Simulation summary

Crystal  Symmetry  System  Method  Remark  Result  experiment
cubic Ti7Te  Fm-3m  pressure: 6 GPa  HSE06  -  density of states within about 0.2 eV of the Fermi level 0.902 states/eV per atom  -
tetragonal ordered Si0.5Ge0.5S2  I-4  (100) plane strained biaxially by -3%, remaining dimensions unchanged  HSE06  -  electron effective mass 0.84 electron masses  -
monoclinic Al4Te3O3  Cm  -  r2SCAN  -  electron effective mass 0.34 electron masses  -
rhombohedral ordered Hg0.5Cd0.5S0.5Te0.5  R3m  -  LDA  -  volume 28.7 Å³ per atom  -
Ni2AuAl5  P2  -  r2SCAN  -  density 6.694 g/cm³; mean distance to the nearest neighbour 2.572 Å; lattice constant a 4.643 Å; lattice constant b 5.286 Å; lattice constant c 4.727 Å; β of the conventional cell 106.1 °  -
cubic SrSiO3  Pm-3m  -1% biaxial strain parallel to (001)  PBEsol  -  theoretical smallest direct gap 3.753 eV  -
orthorhombic NiTa2TiSi4  Pmm2  pressure: 3 GPa  HSE06  -  volume 14.2 Å³ per atom  -
trigonal Mo2InCsO8  P-3m1  -  LAK  -  theoretical smallest direct gap 4.889 eV  -
cubic AgAu4La  F-43m  -  SCAN  -  density of states within about 0.2 eV of the Fermi level 0.532 states/eV per atom  -
MgBeMn2Te4  Cm  +4.5% uniaxial strain along [010]  HSE06  doubtful  electron effective mass 0.49 electron masses  -
hexagonal Fe3N  P-6m2  -  r2SCAN  -  density of states within about 0.2 eV of the Fermi level 0.787 states/eV per atom; mean Fermi velocity 2.041 10⁵ m/s; spin polarisation near the Fermi level -71.83 %; largest spin moment on one atom 2.844 μB  Fe3N (P6322): ordered moment = 2 μB (powder, for Fe, SQUID magnetometry)
wolframite-type MoMnO4  -  with the lattice vectors of MgMoO4  HSE06  -  magnetic moment 0.83 μB per atom  -
trigonal SnHfS2Te2  P-3m1  -  r²SCAN+rVV10  -  density of states within about 0.2 eV of the Fermi level 0.169 states/eV per atom  -
monoclinic W6Si3C2N  P2  +1% biaxial strain parallel to (001)  r²SCAN-L  -  density of states within about 0.4 eV of the Fermi level 0.470 states/eV per atom  -
tetragonal ordered CdSe0.5Te0.5  P4/nmm  -  r2SCAN  -  volume 25.7 Å³ per atom  -
tetragonal ordered PtIn0.75Ga0.25  I4/mmm  -  optPBE-vdW  -  volume 17.9 Å³ per atom  -